First-principles data

1. GdFeO3-type BaZrS₃ (100), 3.5 Å film: DFT (r2SCAN) computed band gap 1.01 eV; vs experimental value: bulk BaZrS3 (distorted perovskite, Pnma): band gap = 1.85 eV (ceramic, optical measurement)
2. Pb₂SnS₂Se (112̄0) (P3m1), 8.5 Å film: HSEsol computed band gap 1.58 eV
3. P₂Te₃ (010) (Pnma), 5.8 Å film: hybrid DFT (HSE06) computed band gap 0.61 eV
4. TaNbW₂ (001) (C2/c), 9.2 Å film: DFT (LDA) computed band gap 0.00 eV
5. Ga2AlBAs4 (P3m1): hybrid DFT (HSE06) computed band gap 0.60 eV
6. HfSnS₂Se₂ (P2/m), two-dimensional (2D) nanosheet, 1 layer: HSEsol (remark: doubtful: the run may have ended in a false, metastable or unconverged electronic or spin state) computed band gap 0.00 eV
7. AuHO₂ (Pmn2₁), two-dimensional (2D) nanosheet, 1 layer: HSE06@PBE computed band gap 2.98 eV
8. BiSbTe₂Se (R3m): PBE0+D3(BJ)-ATM computed band gap 1.03 eV
9. willemite-II Si₃N₄ (I4̄3d): HSEsol computed band gap 5.40 eV; vs experimental value: Si3N4 (amorphous): band gap = 5.0 eV (stoichiometric)
10. rhombohedral Bi₂Se₃, two-dimensional (2D) nanosheet, 1 layer: PBEsol+D3(BJ) computed band gap 1.02 eV; vs experimental value: Bi2Se3 (tetradymite-type layered, R-3m): optical gap = 0.52 eV (few layers, film, 6 layers, optical absorption)
11. PbSn4Se5 (I4/mmm), (110) surface, 12.0 Å film: DFT (PBEsol) computed band gap 0.39 eV
12. MgAgAs-type LuAuSn (110), 9.3 Å film: r²SCAN+D3(BJ) computed band gap 0.00 eV
13. Ga₃AlN₄ (P3m1): DFT (PBE) computed band gap 2.14 eV; vs experimental value: Ga3AlN4 (alloy, P63mc): band gap = 3.95 eV (film, 106 nm, 300 K, spectroscopic ellipsometry)
14. B2 NiAl (Pm-3m), (110) surface, 8.1 Å film: DFT (PBE) computed band gap 0.00 eV; vs experimental value: bulk NiAl (CsCl structure, Pm-3m): band gap = 0 eV (metallic, no gap)
15. Ti2SSe3, sheet: WC computed band gap 0.00 eV
16. WMoS₄ (Cm): PBE0@PBE computed band gap 1.97 eV; vs experimental value: WMoS4 (alloy, P63/mmc): band gap = 1.4 eV (photoluminescence at ambient conditions)
17. InGaNAs (112̄0) (R3m), 3.8 Å film: DFT (PBE) computed band gap 1.62 eV
18. MgPbSSe (112̄0) (R3m), 8.1 Å film: DFT (PBEsol) computed band gap 1.81 eV
19. Al3InN4 (P3m1): RPBE computed band gap 1.36 eV
20. MgCdSSe (112̄0) (P3m1), 8.3 Å film: GLLB-SC computed band gap 4.20 eV
21. TaPtS₄, two-dimensional (2D) nanosheet: hybrid DFT (HSE06) computed band gap 0.00 eV
22. NaLaHf₂O₆ (I4̄2m): DFT (PBE) computed band gap 3.94 eV
23. CdSnO₃ (100) (C2/m), 11.6 Å film: HSE06@PBE computed band gap 2.14 eV; vs experimental value: bulk CdSnO3 (perovskite): band gap = 3.0 eV
24. Cd₄SSeTe₂ (Pmm2): DFT (PBEsol) computed band gap 0.41 eV
25. Cd₂Zn₃Se₄Te (100) (Imm2), 6.3 Å film: LAK computed band gap 1.96 eV
26. orthorhombic MgSiN₂ (100) (Pna2₁), 13.2 Å film: HSE06@PBE computed band gap 3.57 eV; vs experimental value: bulk MgSiN2 (wurtzite-type superstructure, orthorhombic, Pna21): band gap = 5.6 eV (powder, X-ray absorption and emission spectroscopy)
27. Ga2AsBi (R3m), (11-20) surface, 4.2 Å film: revPBE computed band gap 1.30 eV
28. ilmenite-type LiAsO₃: HSE06@PBE computed band gap 5.59 eV
29. TiPtSTe₃ (Pm), two-dimensional (2D) nanosheet, 1 layer: DFT (LDA) computed band gap 0.00 eV
30. Mo, (111) film, about 10 Å thick: DFT (PBE) computed band gap 0.00 eV
31. Cd₂HgS₂Te (112̄0) (P3m1), 6.4 Å film: DFT (r2SCAN) computed band gap 1.68 eV
32. SnGeSb₂Te₅ (010) (Cm), 6.1 Å film: hybrid DFT (HSE06) computed band gap 0.88 eV